- tetragonal SnP, (100) facet, d_slab = 9.7 Å: PW91 (remark: doubtful: it includes the strain energy of another functional's geometry) surface formation energy 0.65 J m-2
- Al2AsSb [C222], neutral Al vacancy (site 1 of 2), 24-atom cell, from the pure elements: DFT-PBEsol formation energy 2.85 eV
- Ti2Cu12AlNi [Fmm2]: SCAN average DOS within approximately ±0.4 eV of the Fermi level 0.552 states/eV per atom
- B4 ZnO, (10-10) facet, d_slab = 5.7 Å: rigid-ion Morse (force field) surface formation energy 1.21 J m-2
- Sn3GeSSe7 [Pm]: PBE+D3(BJ) average interlayer spacing 5.971 Å
- InGaAl2P3As [Ima2]: PET-OMAD-S (machine-learned potential) ΔE_f -0.39 eV atom⁻¹
- monoclinic Ga2O3: revPBE calculated band gap 2.36 eV [observed: optical gap = 4.92 eV (the energy of the lowest exciton, at an unstated temperature, by spectroscopic ellipsometry, on a single crystal)]
- ThRu3B2 [P6/mmm]: r²SCAN+SOC mean atomic volume 13.5 Å3/atom [observed: volume = 13.54 Å³/atom (diffraction)]